Calculated properties

Task: estimate the evGW0 result for Sr2SiS4 (space group P21/m).
Answer: calculated band gap 5.0 eV
In the lab, it shows an optical gap of 4.35 eV (roughly, the onset of absorption, at an unstated temperature, by diffuse reflectance, on a powder).

Q: What does rev-vdW-DF2 give for AsTeSe (space group C2/m)?
A: The net moment is 0.0 μB per atom.

Q: What does G0W0@r2SCAN give for hexagonal Ga2S3 (space group P61) (start: r²SCAN)?
A: The least direct gap by G0W0 from r2SCAN is 3.37 eV and the excess of the least direct gap over the band gap by G0W0 from r2SCAN is 0.00 eV.
Measurements on Ga2S3 (Cc) find a band gap of 3.2 eV.

Task: estimate the r2SCAN+rVV10 result for PbBi2S4 (space group R-3m).
Answer: energy of formation -0.5 eV per atom

Task: estimate the r2SCAN meta-GGA result for MoVO2 (space group R-3m).
Answer: largest atomic moment 1.95 μB, magnetisation 0.00 T and size of the spin polarisation at Fermi level 0.00 %

Q: What does r2SCAN+rVV10 give for BiNi3La3 (space group P63/m)?
A: The shear modulus is 24 GPa and the Young's modulus is 62 GPa.

Task: estimate the RPBE result for the (100) surface of ZrFe4Al8 (space group I4/mmm).
Answer: adsorption energy of O by RPBE -1.66 eV, adsorption energy of N by RPBE -1.05 eV and adsorption energy of N less that of O by RPBE 0.614 eV

Task: estimate the band alignment in G0W0 (on r2SCAN's bands) result for the (110) surface of chalcopyrite CdSiAs2 (space group I-42d).
Answer: ionisation energy by G0W0 5.76 eV, electron affinity by G0W0 4.39 eV, margin for making hydrogen at pH 7 by G0W0 -0.36 eV, margin for making oxygen at pH 7 by G0W0 0.51 eV and limiting margin for splitting neutral water by G0W0 at the most stable face -0.36 eV
Measurements on CdSiAs2 (chalcopyrite, I-42d) find an electron affinity of 3.85 eV.

Task: estimate the r2SCAN meta-GGA result for Sr3Si2O7 (space group I4/mmm) (no spin).
Answer: density 5.39 g/cm³ and cohesive energy 5.92 eV/atom

Task: estimate the DD-RSH-CAM with spin-orbit coupling result for SiTe3 (space group P21/c).
Answer: calculated excess of the least direct gap over the band gap by DD-RSH-CAM 0.07 eV

Task: estimate the r2SCAN+rVV10 result for the TaSb7F40 (1-11) surface (space group P-1).
Answer: surface energy 0.1 J/m²

Task: estimate the r2SCAN meta-GGA result for Au4Ag2Sr (space group I4/mmm).
Answer: energy of formation -0.4 eV per atom

Task: estimate the HSE06 hybrid DFT result for ferrocolumbite (Nb2FeO6).
Answer: calculated least direct gap 2.00 eV
Measurements on Nb2FeO6 (Pbcn) find a band gap of 2.08 eV (columbite, Fe2+ to Nb5+ charge transfer).

Q: What does r2SCAN meta-GGA give for Cu3CaS3 (space group R-3)?
A: The net moment is 0.0 μB per atom.

Task: estimate the r2SCAN+U result for ScVO3 (space group Ibca).
Answer: calculated least direct gap 1.08 eV

Task: estimate the r2SCAN meta-GGA result for the (001) surface of BaSrLaBiO6 (space group P-1).
Answer: surface energy 0.9 J/m²